- γ-MnO2 [C2/m]: r2SCAN meta-GGA theoretical density 5.01 g/cm^3, energy above the convex hull of competing phases 7 meV/atom, E_coh 4.97 eV/atom [observed: MnO2 (phase not stated): cohesive energy 1299.1 kJ/mol (298 K); MnO2 (pyrolusite, P42/mnm): density 5.026 g/cm³ (specific gravity)]
- MnO3Se [P-31m]: r²SCAN+U theoretical density 3.13 g/cm^3
- F8RuV [P2/c]: r²SCAN+U (remark: the magnetic order is undecided) magnetization M 0.00 μB per atom
- CoFe2 [P-3m1]: r2SCAN meta-GGA volume 11.5 Å3/atom
- Ba2CeLuO6 [Pm]: r2SCAN meta-GGA E_f -3.21 eV/atom
- GeNi2Sn [Pmmn]: r2SCAN meta-GGA modulus of rigidity (G) 41 GPa, E 111 GPa
- Mo3N9Si4 [P-6m2]: DFT (PBE) volume 11.3 Å3/atom
- CsCuMo2O8 [P-3m1]: HSE06 hybrid DFT computed VBM–CBM gap 2.36 eV
- rutile-type ZrO2 [P42/mnm]: HSE06 hybrid DFT magnetization M 0.00 μB per atom
- CoNi5Ga [Cm], double counting: fixed, kelvin: 600: PBEsol+DMFT at 600 K with a fixed double counting magnetic-ion character at the poorer band edge in DMFT, set to 0 if gapless or if a wide band determines the gap 0.0 %
- TaW2 [Fmmm]: r2SCAN meta-GGA E_f -0.07 eV/atom
- BaMnSi2O6 [C2/c]: r²SCAN+U highest magnetic moment on any atom 4.25 μ_B, volume magnetization μ_0M 0.00 T, magnetic energy difference ΔE = E_other − E_FM (lowest-energy other order) -2 meV per magnetic atom
- Mn4Se5 [C2/m]: r2SCAN meta-GGA E_f -0.82 eV/atom
- B2Co2SiTa3 [Cmcm]: DFT (PBE) E_f -0.63 eV/atom
- Ce3Co7P5 [I-4m2]: DFT (PBE) computed VBM–CBM gap 0.00 eV
- K2CoTe2 [Ibam]: r2SCAN meta-GGA volume 34.9 Å3/atom
- In4KPt3 [P4/mmm]: r2SCAN meta-GGA E_f -0.51 eV/atom
- CaNiO6Se2 [C2/c]: r²SCAN+U theoretical density 3.70 g/cm^3
- Rb4HfS4 [P-421c]: DFT (PBE) volume 35.8 Å3/atom
- In2GaF5 [P4/mmm]: r2SCAN meta-GGA clamped-ion permittivity ε_∞ computed with the r2SCAN functional 3.10
- Ir3TiVZn [P4/nmm]: r2SCAN meta-GGA modulus of rigidity (G) 110 GPa, E 289 GPa
- CdNaP [Pnma]: HSE06 hybrid DFT computed smallest valence-to-conduction band separation at the same k-point 0.87 eV
- chalcopyrite AgInSe2 [I-42d]: r²SCAN+rVV10 volume 27.6 Å3/atom [observed: volume 27.00 Å³/atom (diffraction)]
- CeFe8Rh4 [I4/mmm]: r2SCAN meta-GGA magnetization M 1.93 μB per atom
- MnZnP [P4/nmm]: r2SCAN meta-GGA magnetization M 0.00 μB per atom
- wolframite-type O4WZn: r2SCAN meta-GGA clamped-ion permittivity ε_∞ computed with the r2SCAN functional 4.91
- CuB5S4 [I-4]: r2SCAN meta-GGA volume 11.7 Å3/atom
- GaIn6Sm [P4/mmm]: r2SCAN meta-GGA (remark: 4f levels left out) computed VBM–CBM gap 0.00 eV
- B2Cr3Fe [Fdd2], spin-restricted: DFT (PBE) computed VBM–CBM gap 0.00 eV
- ClGdO5Te2 [I4/mmm]: r²SCAN+rVV10 highest magnetic moment on any atom 6.93 μ_B, volume magnetization μ_0M 0.00 T, magnetic energy difference ΔE = E_other − E_FM (lowest-energy other order) -1 meV per magnetic atom
- HfIrLa [P4/nmm]: DFT (PBE) volume 24.8 Å3/atom
- GaMoO3 [R-3]: HSE06 hybrid DFT E_f -1.79 eV/atom